First-principles data

According to r2SCAN+D3(BJ), perovskite ZnKF₃ has an electron effective mass of 0.46 mₑ.

Experimentally, bulk SnS2 (4-layer polytype, P63mc) has a band gap of 2.22 eV (optical absorption). According to optB86b-vdW, a 2D slab of 4H-SnS₂ in P6₃mc (3 layers) has a computed bandgap energy of 1.3 eV.

According to PBEsol, the (11-20) surface of ScInAlN3 in P3m1 (9.4 Å film) has a conduction band minimum below the vacuum level of 3.8 eV.

At the PBE level, a 2D slab of GaIn₃Se₄ shows a lattice parameter a of 4.001 angstrom, a length of lattice vector b of 6.945 angstrom, an average nearest-neighbor distance of 2.607 angstrom, a thickness t measured between outermost atomic centres of 5.358 angstrom and a mean separation ⟨d⟩ between indium and its 4 closest neighbors of 2.688 angstrom.

According to r2SCAN, a sheet of MnNiCl4 has a computed bandgap energy of 1.6 eV.

At the TPSS level, a 2D slab of TlAuI₄ in P2₁/c (2 layers) shows a computed bandgap energy of 0.4 eV.

At the r2SCAN level, substitutional platinum on the ruthenium site in Ru₂Cl₃Br₃ in Amm2 (1 in 8) (remark: doubtful) shows a density of states within about 0.4 eV of the Fermi energy of 0.517 states/eV per atom.

According to PET-OMAD-S (machine-learned potential), substitutional silicon on the bismuth site in BiNiLu in I4̄m2 (under -1% of biaxial strain in the (001) plane, 1 in 8) has a substitution energy of -0.1 eV.

At the SCAN level, Sn₂CuAu(001) surface in Pnnm (6.5 Å film) shows a density of states within about 0.2 eV of the Fermi energy of 0.645 states/eV per atom.

According to optB88-vdW, GaLiSe₂(112̄0) surface in R3m (4.1 Å film) (remark: doubtful: it includes the strain energy of another functional's geometry) has a surface energy per unit area of 0.4 J/m^2.

In experiments on ZrO2 (phase not stated), the electron affinity is 2.4 eV. According to HSE06@PBE, ZrO₂(101) surface in P4₂/nmc (11.8 Å film) has a conduction band minimum below the vacuum level of 2.3 eV.

According to PBE+D3(BJ), a 2D slab of BiSb₃Se₄Te₂ in Pm (1 layer) has a cleavage energy of 0.4 J/m^2.